At the MACE-MPA-0+D3(BJ) (machine-learned potential) level, a two-dimensional structure of NaGeI3 in P2_1/m (1L) shows a formation energy of -0.86 eV/atom.
At the SevenNet-l3i5 (machine-learned potential) level, TiMoN2 in P-6m2 shows a shear modulus (Hill average) of 100.5 GPa, a Young's modulus (Hill average) of 268.5 GPa, an elastic constant C11 of 444.0 GPa, an elastic constant C12 of 237.4 GPa, an elastic constant C13 of 108.9 GPa and an elastic constant C33 of 655.4 GPa.
According to DFT (PBEsol), rock-salt lead telluride has a lattice constant a of 6.442 Å. Experiment gives PbTe (Fm-3m) a = 6.45 Å (single crystal, single-crystal X-ray diffraction).
At the SCAN level, the (001) surface plane of yttrium niobate (YNbO4) in P2/c (10.5 Å slab) shows an ionization energy of 7.48 eV.
According to RPBE, tantalum disulfide (TaS2) in R-3m (remark: doubtful: it includes the strain energy of another functional's geometry) has a formation energy of -1.00 eV/atom. As measured, TaS2 (phase not stated) has a formation enthalpy of -354 kJ/mol, or -1.223 eV/atom (298.15 K).
According to MACE-MPA-0 (machine-learned potential), MoSiC2 in P63mc has a volume of 11.6 Å³/atom.
According to DFT (r2SCAN), molybdenum trioxide (MoO3) in P4/nmm has a shear modulus (Hill average) of 72.93 GPa, a Young's modulus (Hill average) of 178.0 GPa, an elastic constant C11 of 296.5 GPa, an elastic constant C12 of 147.4 GPa, an elastic constant C13 of 58.17 GPa and an elastic constant C33 of 81.63 GPa.
At the DFT (PBE) level, Fe8CoNi7 in P2/m (remark: doubtful: it includes the strain energy of another functional's geometry) shows a formation energy of -0.05 eV/atom.
According to DFT (PBEsol), the (010) surface plane of Ba2Bi2O2Se3 in C2/m (8.3 Å slab) has a calculated band gap of 1.47 eV.
According to DFT (LDA), the Hf_{Ti} defect in TiW in Cmmm (doped with 6.25% hafnium) has a density of states within about 0.4 eV of the Fermi level of 1.193 states/eV per atom.
At the DFT (LDA) level, the Ga_{Sn} defect in Ti6BSn2 in P-62m (substitution level 1/6) shows a density of states within about 0.4 eV of the Fermi level of 0.885 states/eV per atom.
According to BLYP, the (001) surface plane of rock-salt tin selenide in Fm-3m (9.0 Å slab) (remark: doubtful: it includes the strain energy of another functional's geometry) has a surface energy of 0.10 J/m2.
At the DFT (PBEsol) level, the neutral V_{O} defect (site 2 of 5) in Ba4Zr3SnO12 in P4/mmm (supercell of 40 atoms) shows a calculated widest gap near the Fermi level of 2.353 eV and a calculated gap between filled and empty levels of 0.000 eV.
At the SevenNet-0+D3(BJ) (machine-learned potential) level, BiSbBr6 in C2 shows a bulk modulus of 10 GPa.
At the DFT (PBE) level, the Pb_{Ga} defect in a sheet of ordered In0.5Ga0.5Se (substitution level 1/9) (remark: doubtful) shows a work function of 4.48 eV.
According to DFT (PBEsol), the (110) surface of TlAs in F-43m (13.5 Å film) (remark: doubtful: it includes the strain energy of another functional's geometry) has a surface energy of 0.38 J/m2.
At the PBE+D3 level, Li2Ag2Sn2Sb3As in Fmm2 shows a density of states within about 0.4 eV of the Fermi level of 0.210 states/eV per atom and an energy of mixing from LiAgSnSb2 and LiAgSnAs2 in the P-4m2 structure of 3.151 meV/atom.
At the DFT (LDA) level, ordered AgAl0.75Ga0.25SeTe in C2 (remark: doubtful: it includes the strain energy of another functional's geometry) shows a formation energy of -0.38 eV/atom.
At the rVV10 level, CdPSe3 in R-3 shows a bulk modulus of 30 GPa.
At the DFT (PBEsol) level, a film, in (10-10) orientation, of aluminum arsenide (AlAs) (≈14 Å thick, As → N substitution at the outermost As sites) shows a mean distance to the nearest neighbour of 2.254 Å, a height between the outermost atoms of 9.961 Å and a distance from a replaced site to the nearest atom of the rest of the film of 1.815 Å.
At the DFT (LDA) level, ordered Sn0.25Ge0.25Si0.5O2 in Pm shows a hole mass (harmonic mean over directions) of 1.393 m_e.
At the DFT (PBEsol) level, the (10-10) surface plane of ordered CuIn0.5Ga0.5O2 in P-3m1 (13.6 Å slab) shows an ionization energy of 5.05 eV.
At the BLYP level, Fe3PtPdNi in Pm shows a net magnetic moment of 1.59 μB/atom.
According to HSE06@PBE, the (001) surface of HfO2 in Pbca (10.1 Å film) has a calculated smallest direct gap of 5.137 eV. In the lab, bulk HfO2 (monoclinic, P21/c) shows a smallest direct gap of 5.61 eV (powder, 300 K, diffuse reflectance).